[r²SCAN] Zr₂Co₂Sn (P4/mbm): theoretical E_gap = 0.00 eV
[HSE] YAu₆Al (C2/m): theoretical E_gap = 0.00 eV
[M06-HF] Sc₃Ga₄AlAs₈ (Pm): theoretical E_gap = 5.89 eV
[WC] bcc strontium(1 1 1) surface, 10.8 Å thick layer: theoretical E_gap = 0.00 eV [observed: bulk Sr (Fm-3m): band gap = 0 eV (a metal, no gap)]
[HSEsol] CaZn3Al (I4mm), (100) surface, 8.3 Å film: theoretical E_gap = 0.00 eV
[HSE] Fr₂Te₃(1 1 0) surface (Cmc2₁), 6.9 Å thick layer: theoretical E_gap = 1.96 eV
[vdW-DF3-opt2] HfZrO (P2/m): theoretical E_gap = 0.00 eV
[HISS] RbNa2Bi (Fm-3m), (110) surface, 16.9 Å film: theoretical E_gap = 0.50 eV
[HSE] Fe2Co4CGe2, (101) film, about 12 Å thick ({111} on the underlying cubic axes), with Pt for the outermost Co: theoretical E_gap = 0.00 eV
[HSE12s+SOC] AlB₂P₂As(1 0 0) surface (C2), 10.3 Å thick layer: theoretical E_gap = 1.21 eV
[HSE12s] Sc6C2Bi3 (I4/mmm), (101) surface, 13.0 Å film: theoretical E_gap = 0.00 eV
[r²SCAN] body-centered cubic vanadium metal(112̄0) surface, 10.7 Å thick layer: theoretical E_gap = 0.00 eV [observed: bulk V (Im-3m): band gap = 0 eV (a metal, no gap)]
[GGA-PBEsol] BiAsS₃(0 0 1) surface (Pnma), 6.5 Å thick layer: theoretical E_gap = 0.92 eV
[N12] Pb₅MgTe₃Se₃ (P4/mmm): theoretical E_gap = 0.24 eV
[HSE12s] TaRu, (010) film, about 10 Å thick, with Cu for the outermost Ru: theoretical E_gap = 0.00 eV
[GAM] Au₃In₂Bi(0 1 0) surface (Cmcm), 11.5 Å thick layer: theoretical E_gap = 0.00 eV
[HSE] Na₂Cd₂AsP (P4̄m2): theoretical E_gap = 0.51 eV
[HSE03] Ba₂AuCu(0 1 0) surface (Amm2), 6.8 Å thick layer: theoretical E_gap = 0.00 eV
[HSE] Ta₈Ir(1 1 0) surface (I4/mmm), 13.7 Å thick layer: theoretical E_gap = 0.00 eV
[HSE] Y₅RuIr₄(1 1 0) surface (P4/mmm), 9.6 Å thick layer: theoretical E_gap = 0.00 eV
[HSEsol] ScZr5Rh6 (Cmmm), (010) surface, 6.9 Å film: theoretical E_gap = 0.00 eV
[HSE12s] AuAg₄ (R3̄m): theoretical E_gap = 0.00 eV
[r²SCAN] Ir₂Co₂NiAl₅, slab model of the (110) surface, ~8 Å slab cut parallel to the {101} planes of the tetragonal parent structure: theoretical E_gap = 0.00 eV
[HSE] TaCo4Al5 (P4/mmm), (101) surface, 5.6 Å film: theoretical E_gap = 0.00 eV
[HSE] B₅SbAs₄(112̄0) surface (R3m), 6.9 Å thick layer: theoretical E_gap = 1.12 eV
[HSE] Sc6S5 (C2/m), (110) surface, 5.2 Å film: theoretical E_gap = 0.00 eV
[HSE] CrPdAg2 (P4/mmm): theoretical E_gap = 0.00 eV
[HSE] GdPdSb(101̄0) surface (P6₃mc), 11.8 Å thick layer: theoretical E_gap = 0.00 eV
[LDA (VWN)+SOC] PdAuSb₄ (P4/mmm): theoretical E_gap = 0.00 eV
[r2SCAN+SOC] Ta2NbCN2 (P3m1), (11-20) surface, 8.9 Å film: theoretical E_gap = 0.00 eV
[HSE] Ta₂TiO₆(0 0 1) surface (P4₂/mnm), 13.3 Å thick layer: theoretical E_gap = 0.00 eV
[HSE] CuNi₃O₄ (Fmmm): theoretical E_gap = 0.00 eV